First-principles data

rhombohedral PbCdSeTe (R3m), ε_[0001] = +0.8%, uniaxial by GGA-PBEsol → mean atomic volume 27.6 Å³/atom
copper iodide, isolated sheet by GGA-PBE → calculated energy band gap 2.08 eV
LiPdGa2 (Fm-3m), at 15 GPa by r²SCAN (remark: doubtful; without LO-TO splitting) → top zone-centre optical mode 423 1/cm
trigonal HfNbAlC (P3m1) by r²SCAN → density ρ 8.349 g/cm^3, nearest-neighbor distance averaged over all atoms 2.389 Å, a-axis length 3.171 Å, cell parameter along the c axis 28.35 Å
L10 NiZn (P4/mmm), +2% biaxial strain in the (001) plane by GGA-PBEsol → mean atomic volume 11.4 Å³/atom; vs lab value: unstrained NiZn (P4/mmm): volume 12.19 Å³/atom (diffraction)
Ga3AlO6 (Cm), -0.5% biaxial strain in the (010) plane by HSE06@PBE → calculated direct gap Eg,dir 4.573 eV; vs lab value: Al0.5Ga1.5O3 (alloy, monoclinic beta, C2/m): band gap 5.15 eV (film, XPS energy loss onset)
tetragonal PtNi3Ge4 (P4/mmm), at 15 GPa by RPBE → mean atomic volume 13.1 Å³/atom
InGa2N3 (P3m1), +3% biaxial strain in the (0001) plane by GLLB-SC → hole eff. mass (directional harmonic avg.) 0.500 mₑ